* Ni₂CuIn₃ (Cmmm, no. 65): rSCAN (remark: doubtful: it includes the strain energy of another functional's geometry) formation energy -0.18 eV per atom
* LiIn (Pm3̄m, no. 221), on the lattice of RhIn: MACE-MPA-0 (machine-learned potential) bulk modulus 69 GPa [measured: LiIn (β-brass type, Pm-3m): bulk modulus 46 GPa (high-pressure phase, zero-pressure value from fit)]
* InGa₂P₃ (Cm, no. 8), +2.25% uniaxial strain along [100]: PBEsol hole mass (harmonic mean over directions) 0.224 m_e, energy relative to the unstrained cell 3.682 meV/atom, uniaxial stress, positive in tension 2.482 GPa
* AgScSSe (Cc, no. 9): PET-OMat-S (machine-learned potential) volume 26.3 Å³ per atom
* lithium niobate (C2/m, no. 12), +0.5% biaxial strain in the (001) plane: HSE06@PBE calculated smallest direct gap 5.721 eV [measured: unstrained LiNbO3 (R3c): smallest direct gap 4.0 eV (single crystal, 298 K, direct transition)]
* CuAl7 (C2/m), -1.2% biaxial strain in the (001) plane: LDA density of states within about 0.2 eV of the Fermi level 0.366 states/eV per atom
* BC2N (P2221), -2.4% biaxial strain in the (010) plane, other dimensions held: r²SCAN mean electronic relative permittivity 5.415
* Cd₃SSe₂ (P3̄m1, no. 164): LDA (remark: doubtful) density of states within about 0.2 eV of the Fermi level 0.185 states/eV per atom
* Na2TaNbO6 (P4/mmm), -3% biaxial strain in the (001) plane: r²SCAN calculated band gap 2.18 eV
* tin nitride (P31c, no. 159): PBE (remark: doubtful: it includes the strain energy of another functional's geometry) formation energy 0.33 eV per atom
* WMo₂ReS₈ (P3m1, no. 156), +1% biaxial strain in the (0001) plane: PBE+D3(BJ) (remark: doubtful: the average over energy may be far from the value at the Fermi level itself, and can even change the other way) density of states within about 0.4 eV of the Fermi level 0.261 states/eV per atom
* HfO2 (P42/nmc): MS2 volume 10.9 Å³ per atom [measured: HfO2 (P21/c): volume 11.53 Å³/atom (diffraction)]
* NaTi2CSb (P4/mmm): PBEsol density 5.219 g/cm³, mean distance to the nearest neighbour 2.308 Å, lattice constant a 4.196 Å, lattice constant c 4.563 Å, mean distance from the Sb site to its 4 nearest neighbours 2.967 Å
* tin dioxide (Fd3̄m, no. 227): TPSS volume 29.7 Å³ per atom [measured: SnO2 (P42/mnm): volume 11.91 Å³/atom (diffraction)]
* PbSnSTe (Pmm2, no. 25), +1.5% biaxial strain in the (001) plane: MACE-MPA-0 (machine-learned potential) volume 32.3 Å³ per atom
* TaW₆Mo (P2/m, no. 10): PBEsol density of states within about 0.2 eV of the Fermi level 0.426 states/eV per atom
* AuInO₂ (R3̄m, no. 166), -2% uniaxial strain along [11-20]: SCAN density of states within about 0.2 eV of the Fermi level 0.102 states/eV per atom
* PtNiSi (F4̄3m, no. 216): PBE volume 14.3 Å³ per atom
* ZrSiC₂ (P6₃mc, no. 186): PET-OMAD-S (machine-learned potential) volume 13.2 Å³ per atom
* Mg₄VN₄ (P4̄3m, no. 215): PET-OMat-S (machine-learned potential) lowest optical phonon at the zone centre (negative if imaginary) 165.9 cm⁻¹
* Na₂Si₂Se₅ (Cmcm, no. 63), -0.75% biaxial strain in the (100) plane: PBEsol calculated smallest direct gap 2.449 eV
* Al₂GaP₂As (P3m1, no. 156), +1% uniaxial strain along [11-20]: GFN1-xTB (tight binding) volume 22.0 Å³ per atom
* CuF (P63/mmc): PBE mean Fermi velocity 1.435 10⁵ m/s
* ZnSiN2 (R3m): HSE06@PBE calculated smallest direct gap 2.204 eV
* Ge₃SiO₈ (P2, no. 3), -2.25% biaxial strain in the (100) plane: PBEsol energy relative to the unstrained cell 14.65 meV/atom, mean in-plane stress, positive in tension -11.70 GPa
* zinc-blende gallium arsenide: bond-order (force field) bulk modulus 75 GPa [measured: bulk modulus 74.8 GPa]
* CsCl-type ruthenium monosilicide (Pm3̄m, no. 221), -2% biaxial strain in the (001) plane: PBEsol energy relative to the unstrained cell 19.49 meV/atom, mean in-plane stress, positive in tension -12.65 GPa
* Ru4SnSi3 (R3): r²SCAN+rVV10 formation energy -0.43 eV per atom
* Al₂TeSe (R3m, no. 160): r²SCAN+D3(BJ) (remark: doubtful: it includes the strain energy of another functional's geometry) formation energy -0.58 eV per atom
* WSiC₂ (P3m1, no. 156), -3% biaxial strain in the (0001) plane, other dimensions held: PBE mean distance to the nearest neighbour 1.900 Å, shortest distance from Si to its first shell of neighbours 1.842 Å, longest distance from Si to its first shell of neighbours 1.901 Å
* cubic calcium zirconate, at 1.5 GPa: PBE (remark: doubtful) hole mass (harmonic mean over directions) 1.251 m_e
* zinc-blende aluminum nitride, -1% biaxial strain in the (111) plane: r²SCAN lowest optical phonon at the zone centre (negative if imaginary) 673.3 cm⁻¹